At the r2SCAN level, AuAg2Sb3 (Amm2) shows a D(E) averaged from about 0.2 eV below to about 0.2 eV above E_F of 0.414 states/eV per atom.

According to optB88-vdW, a sheet of hafnium disulfide has a mean in-plane stiffness (2D Young's modulus) of 80.57 N/m.

At the MACE-MPA-0 (machine-learned potential) level, Sr3HfTi2O9 (P4/mmm) shows a mean atomic volume of 13 Å³ per atom.

At the PBEsol level, Sr3Hf2ZrO9 (P4/mmm) (-3% biaxial strain in the (001) plane) shows a mean atomic volume of 13 Å³ per atom.

According to PBEsol, β-HgS (F-43m) has a mean atomic volume of 25 Å³ per atom. Measurements on it find a volume of 25.05 Å³/atom (diffraction).

At the PBE+D3(BJ) level, a sheet of In8Te2Se5S (+1.5% uniaxial strain in its plane, at right angles to a shortest lattice vector) shows an electron affinity χ of 4.3 eV.

At the r2SCAN+D3(BJ) level, AuCuSn2 (P-31m) shows a D(E) averaged from about 0.4 eV below to about 0.4 eV above E_F of 0.316 states/eV per atom.

According to Tersoff (force field), Si7C (P-43m) (-1.5% biaxial strain in the (001) plane) has a mean atomic volume of 17 Å³ per atom.

According to PET-OMAD-S (machine-learned potential), AuAg2Sn (Pmm2) ((010) in-plane biaxial strain of -1.6%) has an energy relative to the unstrained structure of 2.928 meV/atom and an average in-plane stress (tensile positive) of -1.677 GPa.

According to PBE, HfWO4 (P21) ((001) in-plane biaxial strain of +3%) has a longest Hf–neighbour distance in the first coordination sphere of 2.215 Å and a strain perpendicular to the (001) plane of -2.912 %.

According to SevenNet-l3i5 (machine-learned potential), Sn3Ge3Si2 (P3m1) has a formation enthalpy of 0.1 eV/atom.

At the r2SCAN level, Sc3Al2N5 (C2/m) ((100) in-plane biaxial strain of +3%) shows a computed energy gap of 0.9 eV.

At the MACE-MPA-0 (machine-learned potential) level, FeNiS4 (P2/m) (uniaxial [100] strain of +1%) shows a mean atomic volume of 14 Å³ per atom.

According to AM05, Mn5Ge3 (P63/mcm) has a D(E) averaged from about 0.4 eV below to about 0.4 eV above E_F of 0.729 states/eV per atom, a spin polarization P close to the Fermi level of -18.37 % and a maximum local spin moment of 3.066 μ_B. Experiment gives Mn5Ge3 (P63/mcm) an ordered moment of 2.6 μB (hexagonal D8_8 Mn5Si3-type, for Mn, magnetometry).

At the Stillinger-Weber (force field) level, gallium nitride shows a mean atomic volume of 11 Å³ per atom. When it is measured, the volume is 11.52 Å³/atom (diffraction).

According to PET-OMat-S (machine-learned potential), BiVSe4 (P21/m) (started as P21/m) has an E − E(Cmcm) of -8.19 meV/atom.

According to PBE, WMo3N4 (P-6m2) (+3.38% shear deformation between [11-20] and [1-100]) has a nearest-neighbor distance averaged over all atoms of 2.151 Å, a shortest center-to-vertex distance in the N coordination polyhedron of 2.127 Å and a longest N–neighbour distance in the first coordination sphere of 2.263 Å.

At the GFN1-xTB (tight binding) level, TaRu11 (R32) shows a lowest ω_opt(Γ) (< 0 if imaginary) of 104.3 cm⁻¹.

At the r2SCAN level, potassium hexabromostannate (P4/mnc) shows a mean atomic volume of 33 Å³ per atom.

At the mBJ level, In2GaN3 (P3m1) (+4.5% shear deformation between [1-100] and [0001]) shows a computed energy gap of 1.2 eV.

According to PBEsol, HfNbIr2O8 (C2/m) (uniaxial [001] strain of +1%) has a D(E) averaged from about 0.4 eV below to about 0.4 eV above E_F of 0.310 states/eV per atom, an energy relative to the unstrained structure of 0.160 meV/atom and an axial stress under uniaxial loading (tensile positive) of 0.540 GPa.

According to PBE, α-Ta2C (P-3m1) has a total DOS at the Fermi energy of 0.233 states/eV per atom and a Fermi-surface average of v_F of 4.290 10⁵ m/s.

At the PBE level, Zn5S4Se (R3m) (remark: doubtful: it includes the strain energy of another functional's geometry) shows a formation enthalpy of -0.8 eV/atom.

At the r2SCAN level, LiI (Fm-3m) shows a G_VRH of 14.04 GPa, a VRH Young's modulus of 34.50 GPa, an elastic stiffness constant C11 of 37.44 GPa, an elastic stiffness constant C12 of 13.06 GPa and an elastic stiffness constant C44 of 15.43 GPa. Experimentally, it has a shear modulus of 10.89 GPa (NaCl structure, polycrystal, 298 K, Voigt-Reuss-Hill average of single-crystal constants, from single-crystal elastic constants), a Young's modulus of 27.45 GPa (NaCl structure, polycrystal, 298 K, Voigt-Reuss-Hill average of single-crystal constants, from single-crystal elastic constants), a C11 of 28.5 GPa (NaCl type, 298 K, adiabatic), a C12 of 14 GPa (single crystal, 298 K) and a C44 of 13.5 GPa (300 K).